Calculated properties

Compound  Symmetry  Case  Functional  Remark  Result  lab value
B1 Ga5 In1 P7  R3m, rhombohedral  with the lattice vectors of InGa5BAs7  r²SCAN  -  mean distance to the nearest neighbour 2.379 Å; mean distance from the P site to its first shell of neighbours 2.438 Å  -
Al5N2PAs2  Cm  -  r²SCAN  -  mean distance from the Al site to its first shell of neighbours 2.118 Å  -
BaMg2As2  Fddd  -  r²SCAN  -  computed smallest direct gap 1.226 eV  -
Cd6 Se5 Te1  Cm, monoclinic  -  LDA  doubtful: it includes the strain energy of another functional's geometry  energy of mixing from CdSe and CdTe in the R3m structure 8.755 meV/atom  -
Ca1 O6 Sc2 Zr1  R-3, rhombohedral  -  BLYP  -  formation energy -3.63 eV/atom  -
Ir1 Pt1 Ti1  P6_3/mmc, hexagonal  -  PBEsol  -  phonon-limited resistivity at 300 K 37.1 μΩ cm  -
Ba4 Mg1 Se5  R-3m, rhombohedral  -  PET-OMAD-S (machine-learned potential)  -  shear modulus (Hill average) 18.79 GPa; Young's modulus (Hill average) 49.05 GPa; elastic constant C11 59.86 GPa; elastic constant C12 31.74 GPa; elastic constant C13 32.28 GPa; elastic constant C33 64.90 GPa  -
As1 Ba1 Pt2  I-42d, tetragonal  [110] axis strained uniaxially by -3%  r²SCAN  -  mean transverse strain 1.236 %  -
Al1 As5 Ga2 In2  I-4m2, tetragonal  +1.6% (001) biaxial strain, out-of-plane dimension fixed  PET-OMat-S (machine-learned potential)  -  energy relative to the unstrained cell 5.012 meV/atom; mean in-plane stress, positive in tension 1.864 GPa  -
H1 Rb1 S1  R3m, rhombohedral  with the lattice vectors of CsHS  PBEsol+D3(BJ)+SOC  -  computed band gap 2.66 eV  -
Al2 Ga1 In1 P4  Cm, monoclinic  under biaxial strain of -3% in the (001) plane  PBEsol  -  volume 20.8 Å³/atom  -
Cs3 Cu1 F6  P-1, triclinic  at 2 GPa  SevenNet-l3i5 (machine-learned potential)  doubtful; without LO-TO splitting  highest zone-center phonon frequency 473 cm-1  -
Au1 Cu1 La1 Mg1  R3m, rhombohedral  with the lattice vectors of MgLaPtAu  r²SCAN  -  density of states within about 0.2 eV of the Fermi level 0.631 states/eV per atom; mean Fermi velocity 5.094 10⁵ m/s; Drude plasma energy (mean over directions) 4.859 eV; Drude plasma energy (in the basal plane) 5.507 eV; Drude plasma energy (along c) 3.189 eV; resistivity times mean free path, ρλ (mean over directions) 12.34 10⁻¹⁶ Ω m²  -
Li1 Mg1 Sb1  P6_3mc, hexagonal  -  PET-OMat-S+D3(BJ) (machine-learned potential)  -  lowest optical phonon at the zone centre (negative if imaginary) 60.76 cm⁻¹  -
Ag4 Sb1 Sn1  P4mm, tetragonal  -  r²SCAN  -  density of states within about 0.4 eV of the Fermi level 0.304 states/eV per atom  -
cubic perovskite BaMoO3  -  under biaxial strain of +3.6% in the (001) plane  r²SCAN  without LO-TO splitting  highest zone-center phonon frequency 577 cm-1  -
B4 Y1 Zr1  P6/mmm, hexagonal  superlattice with 2/2 periodicity  HSE12s  -  computed band gap 0.00 eV  -
Be1 Cd1 O2  I-42d, tetragonal  at 3 GPa  QSGW  -  computed band gap 4.07 eV  -
B4 Mo1 Si1  Immm, orthorhombic  -  HSE06  -  formation energy 0.12 eV/atom  -
L10 NiFe  -  -  PBEsol  without LO-TO splitting  highest zone-center phonon frequency 301 cm-1  -
Pt1 S2 Sn1 Te2  P3m1, trigonal  -  r²SCAN+D3(BJ)  -  lowest optical phonon at the zone centre (negative if imaginary) 25.03 cm⁻¹  -
P2 Pd2 Sr1  I4/mmm, tetragonal  -  r²SCAN  -  lattice constant a 4.248 Å; lattice constant c 9.774 Å; density 6.825 g/cm³; mean distance to the nearest neighbour 2.533 Å  a = 4.241, c = 9.719 Å
Ir2 Ni1 Zr1  P4/mmm, tetragonal  -  PBEsol  -  resistivity times mean free path, ρλ (mean over directions) 8.763 10⁻¹⁶ Ω m²; resistivity times mean free path, ρλ (in the basal plane) 7.836 10⁻¹⁶ Ω m²; resistivity times mean free path, ρλ (along c) 11.48 10⁻¹⁶ Ω m²; Poisson's ratio (Hill average) 0.281; longitudinal speed of sound in a polycrystal 5.332 km/s; transverse speed of sound in a polycrystal 2.944 km/s  -
In4 Ni1  Pm-3m, cubic  -  PET-OMat-S (machine-learned potential)  -  longitudinal speed of sound in a polycrystal 3.220 km/s; transverse speed of sound in a polycrystal 1.549 km/s; elastic Debye temperature 176.9 K  -